α-Sn (space group Fd-3m, #227) / GGA-PBE (remark: without LO-TO splitting) / highest optical phonon frequency at Γ: 172 cm⁻¹; vs experiment: Sn (diamond cubic (alpha-Sn), Fd-3m): highest zone-centre phonon = 198 cm⁻¹ (film, 300 K, Raman spectroscopy)
cubic SrGeO3 / GGA-PBEsol / unit-cell parameter a: 3.803 Å
calcite-type FeBO3 (space group R-3c), on the r2SCAN+U structure / r2SCAN0 / computed minimum direct energy gap: 5.14 eV
PbCrO4 (space group P21/c) / GGA-PBEsol / c33: 66.9 GPa / c44: 25.9 GPa / c66: 17.4 GPa
cubic Mg2Sn / BLYP / incompressibility: 36 GPa; vs experiment: bulk modulus = 41.3 GPa (Voigt average from measured stiffnesses)
orthorhombic perovskite CaZrO3 / BEEF-vdW / isotropic shear modulus: 86.9 GPa / effective isotropic Young modulus Y: 218 GPa / ν_iso: 0.252 / c11: 279 GPa / c12: 81.7 GPa / c13: 102 GPa; vs experiment: Young's modulus = 180 GPa (ceramic)
NaSb (space group P21/c) / HSE06+D3 / computed minimum direct energy gap: 1.13 eV; vs experiment: band gap = 0.82 eV
rhombohedral BiI3 (space group R-3), on the r2SCAN+rVV10 structure / G0W0 from r2SCAN / computed electronic band gap: 3.60 eV; vs experiment: optical gap = 2.06 eV (the lowest bright exciton, at 50 K, by optical reflectance, on a single crystal)
413 MAX phase AlTi4N3 / HSEsol / atomic volume: 10.9 A^3/atom; vs experiment: volume = 11.33 Å³/atom (diffraction)
hexagonal Mn5Si3 (space group P6_3/mcm, #193) / LAK / atomic volume: 13.3 A^3/atom; vs experiment: volume = 12.38 Å³/atom (diffraction)
iridium sulfide (IrS2) (space group Pnma, #62) / BLYP / atomic volume: 18.2 A^3/atom; vs experiment: volume = 16.54 Å³/atom (diffraction)
rhombohedral Bi (space group R-3m) / SCAN / atomic volume: 34.7 A^3/atom; vs experiment: volume = 35.38 Å³/atom (diffraction)
orthorhombic perovskite LaGaO3 / r2SCANh / computed electronic band gap: 5.38 eV; vs experiment: band gap = 4.4 eV
Cr2SiO4 (space group Fddd) / r2SCAN0 / atomic volume: 10.9 A^3/atom; vs experiment: volume = 10.89 Å³/atom (diffraction)
diopside (CaMgSi2O6) (space group C2/c) / r2SCAN+D4 / computed electronic band gap: 6.02 eV
ureyite (NaCrSi2O6) / HSE06+D3 / computed electronic band gap: 4.95 eV